PET-OMat-S (machine-learned potential) predicts that tetragonal Mg₂CuGaSe₄ (I4̄2m, no. 121) (remark: without LO-TO splitting) has a highest Γ-point phonon frequency of 291 cm^-1.
As measured, GeO2 (P3121) has a highest zone-centre phonon of 960 cm⁻¹ (Raman). GGA-PBEsol predicts that alpha-quartz GeO2 (P3121) (remark: without LO-TO splitting) has a highest Γ-point phonon frequency of 903 cm^-1.